Computed values

At the DFT-LDA level, cubic perovskite lead metastannate shows a V/N of 13.4 Å3/atom. Experimentally, PbSnO3 (Fd-3m) has a volume of 15.39 Å³/atom (diffraction).
At the GGA-PBEsol level, RuNiSi₂ (ruthenium nickel silicide) (P2₁, no. 4) (-3% uniaxial strain along [001]) shows a V/N of 11.8 Å3/atom.
According to GGA-PBEsol, 21R-silicon carbide (+1.6% biaxial strain in the (0001) plane) has a V/N of 10.7 Å3/atom. Experimentally, unstrained SiC (P3m1) has a volume of 10.33 Å³/atom (diffraction).
At the GGA-PBEsol level, the Mo-Ni-Al compound Mo₂NiAl (Fm3̄m, no. 225) (at 6 GPa) shows a V/N of 13.5 Å3/atom.
According to GGA-PBEsol, Pb2ZrTiO6 (P4/mmm) has a V/N of 13.1 Å3/atom.
According to GGA-PBEsol, orthorhombic ruthenium diboride (-0.8% uniaxial strain along [100]) has a V/N of 8.8 Å3/atom. Measurements on unstrained RuB2 (Pmmn) find a volume of 8.97 Å³/atom (diffraction).
According to PET-OMat-S (machine-learned potential), TiFeO₃ (titanium iron oxide) (R3c, no. 161) (+2.4% uniaxial strain along [0001]) has a V/N of 11.0 Å3/atom. Measurements on unstrained TiFeO3 (R-3) find a volume of 10.53 Å³/atom (diffraction).
According to PET-OMat-S (machine-learned potential), Be₄SeS₃ (P4̄3m, no. 215) has a V/N of 15.2 Å3/atom.
At the DFT-LDA level, SnBi₄Te₇ (tin bismuth telluride) (P3̄m1, no. 164) (-0.75% biaxial strain in the (0001) plane) shows a V/N of 32.4 Å3/atom.
At the rVV10 level, tin(II) sulfide (P6₃/mmc, no. 194) shows a V/N of 26.0 Å3/atom. Experiment gives SnS (Pnma) a volume of 24.19 Å³/atom (diffraction).
According to rev-vdW-DF2, Sn₂PtS₂Se₄ (P3m1, no. 156) has a V/N of 23.2 Å3/atom.
At the MACE-MPA-0 (machine-learned potential) level, SnZn₂O₃ (tin zinc oxide) (P3m1, no. 156) shows a V/N of 14.3 Å3/atom.